## NiRhPt6 (space group P4/mmm)
r2SCAN+SOC results
orbital moment per Ni atom (M ∥ c): 0.037 μB
orbital moment per Rh atom (M ∥ c): 0.009 μB
Ni orbital moment for magnetization along [110]: -0.016 μB
Rh orbital moment for magnetization along [110]: 0.034 μB

## K3P6N11 (space group No. 213), interstitial Cu (Cu_{i}), reservoirs: phases into which the host would decompose
r2SCAN with HSE06 band edges results
formation energy in the -1 charge state with the Fermi level at the valence band maximum: 6.88 eV

## CaBr2·6H2O (space group No. 150)
r2SCAN+rVV10 results
one-dimensional rms displacement of Ca atoms at 298 K: 0.117 angstrom
one-dimensional rms displacement of O atoms at 298 K: 0.146 angstrom
one-dimensional rms displacement of H atoms at 298 K: 0.209 angstrom
one-dimensional rms displacement of Br atoms at 298 K: 0.143 angstrom

## cubic PrB6(111)/TaN(10-10) (P-62m) junction
r2SCAN+rVV10 results
work of separation W_sep: 3.22 J m⁻²
shortest distance across the interface: 2.24 angstrom
work function difference (PrB6 minus TaN): -0.63 eV

## Rh2IrPt6 (space group No. 2)
r2SCAN+SOC results
orbital moment per Rh atom for M ∥ [−0.15 1 −0.60]: 0.026 μB
orbital moment per Ir atom for M ∥ [−0.15 1 −0.60]: 0.081 μB
orbital moment per Rh atom for M ∥ [1 0.59 0.55]: 0.034 μB
orbital moment per Ir atom for M ∥ [1 0.59 0.55]: 0.063 μB

## Mg2NiAu (space group No. 123)
r²SCAN results
EFG asymmetry parameter η at the Mg site: 0.40

## a-Fe56Co25Zr5B14
r²SCAN results
remark: a learned potential made the glass; the density missed its lab check
mean coordination by solid-angle shells: 12.300
mean bond length by solid-angle shells: 2.526 Å

## CaYRu4 (space group F-43m)
r²SCAN results
Curie temperature: 529 K

## Ba8BiP4 (space group No. 216)
r2SCAN+rVV10 results
average volume per atom: 48.0 Å³ per atom

## TaPdPt (space group Ama2)
r²SCAN results
electric field gradient V_zz at Ta: -4.84 ×10²¹ V/m²
magnitude of the Ta quadrupole coupling constant: 371 MHz
highest Ta NQR frequency: 79.5 MHz

## CuCdAlTe3 (space group No. 8)
GW (G0W0 from r2SCAN) results
calculated band gap: 1.67 eV

## Cs3K3MnBr8 (space group R-3m)
r2SCAN+SOC results
orbital moment per Mn atom (M ∥ c): 0.012 μB
Mn orbital moment for magnetization along the a axis: 0.011 μB

## Ca5NbN4F2 (space group No. 38)
r²SCAN results
number of 4d electrons per niobium atom in filled states: 3.1
centre of gravity of the occupied Nb 4d states with respect to the top of the valence band: -4.35 eV
number of 2p electrons per nitrogen atom in filled states: 4.5
centre of gravity of the occupied N 2p states with respect to the top of the valence band: -3.31 eV
number of 2p electrons per fluorine atom in filled states: 5.8
centre of gravity of the occupied F 2p states with respect to the top of the valence band: -7.95 eV

## Ho5Au2Bi (space group I4/mcm)
r²SCAN results
electric field gradient V_zz at Au: -18.3 ×10²¹ V/m²
EFG asymmetry parameter η at the Au site: 0.62
magnitude of the Au quadrupole coupling constant: 242 MHz
highest Au NQR frequency: 129 MHz

## KMn8O16 (space group No. 2)
HSE results
calculated band gap: 0.45 eV

## Bi2Te2Se/GaTe van der Waals heterostructure
r2SCAN+rVV10 with HSE06 band edges results
conduction band offset of Bi2Te2Se with respect to GaTe: -1.516 eV

## TiF2 (space group No. 7)
r2SCAN+U+rVV10 results
electric field gradient V_zz at Ti: -3.72 ×10²¹ V/m²
EFG asymmetry parameter η at the Ti site: 0.18
magnitude of the Ti quadrupole coupling constant: 22.2 MHz
highest Ti NQR frequency: 4.74 MHz

## rhombohedral GeSb2Te4(0001)/hexagonal WSe2(0001) heterointerface
r2SCAN+rVV10 with HSE06 band edges results
remark: this method missed its lab check
conduction band offset of GeSb2Te4 with respect to WSe2: -0.85 eV

## K6I2Br3 (space group No. 12)
r2SCAN+rVV10 results
energy above the hull (EAH): 43 meV per atom
cohesion energy: 2.82 eV/atom
mass density: 2.63 g cm⁻³
E_form (SOC): -1.645 eV/atom

## TiMnAl2 (space group No. 63)
r2SCAN+SOC results
Ti orbital moment for magnetization along the a axis: -0.016 μB
Mn orbital moment for magnetization along the a axis: 0.017 μB
orbital moment per Mn atom (M ∥ c): 0.018 μB

## a-W54Ti18Ta6P22
r²SCAN results
remark: a learned potential made the glass
Young's modulus of elasticity: 186.356 GPa

## Ra4YIr3O12 (space group R-3m)
r²SCAN results
calculated SOC-corrected band gap: 0.05 eV

## zinc-blende Ge0.5Si0.5, Ag dopant on a Ge site (Ag_{Ge})
DD-RSH-CAM results
(−1/−2) thermodynamic transition level above the valence band edge: 0.96 eV
(−1/−2) thermodynamic transition level below the conduction band edge: 0.04 eV

## Hg2Ge2AsP3 (space group C2)
r²SCAN results
electric field gradient V_zz at Hg: 11.8 ×10²¹ V/m²
EFG asymmetry parameter η at the Hg site: 0.18
magnitude of the Hg quadrupole coupling constant: 110 MHz
highest Hg NQR frequency: 55.4 MHz

## TiTe (space group No. 62)
r2SCAN+SOC results
MAE/V: 0.10 MJ/m³
E_MAE: 0.029 meV per magnetic atom

## PaCoAu (space group No. 63)
r²SCAN results
magnitude of the Au quadrupole coupling constant: 270 MHz
highest Au NQR frequency: 135 MHz

## Zr5Co2Au (space group I4/mcm), 197Au Mössbauer spectrum
r²SCAN results
Mössbauer quadrupole splitting of gold: 0.45 mm/s
electric field gradient V_zz at Au: 4.20 ×10²¹ V/m²
EFG asymmetry parameter η at the Au site: 0.00

## SnxRh1−xS (x = 0.938) (space group No. 62), randomly mixed alloy
r2SCAN+rVV10 results
remark: The cell didn't keep the structure that is given, since its layers have bonded to each other (one Rh-S contact between them has closed from 3.23 to 2.38 Å), so its values are those of a distorted form
avg. interatomic distance for bonded Sn–S pairs: 2.63 angstrom
avg. interatomic distance for bonded Rh–S pairs: 2.46 angstrom

## GeO2 (space group No. 119), temperature: 300 K
r²SCAN results
κ_L,a: 6.5 W/m-K
κ_lat (b axis): 6.5 W/m-K
κ_ph ∥ c: 16 W/m-K
experimental value: GeO2 (P42/mnm): thermal conductivity = 52.9 W/(m K) (film, 1100 nm, along c, 300 K, time-domain thermoreflectance)

## Ba6AgP (space group No. 163)
r²SCAN results
EFG asymmetry parameter η at the P site: 0.00

## BiMnCl6 (space group No. 5)
r2SCAN+SOC results
orbital magnetic moment of manganese with spins along the b axis: -0.004 μB
orbital moment per Mn atom for M ∥ [0.85 0 1]: -0.003 μB

## kyanite (Al2SiO5) (space group No. 2), vanadium dopant on an Al site, Wyckoff position 2i (0.45, 0.7, 0.7), at the chemical potential limit that most favours the defect
r2SCAN with HSE06 band edges results
formation energy in the +2 charge state with the Fermi level at the valence band maximum: -3.77 eV
formation energy in the +1 charge state with the Fermi level at the valence band maximum: -2.45 eV
formation energy in the 0 charge state with the Fermi level at the valence band maximum: 0.27 eV
formation energy in the -1 charge state with the Fermi level at the valence band maximum: 5.39 eV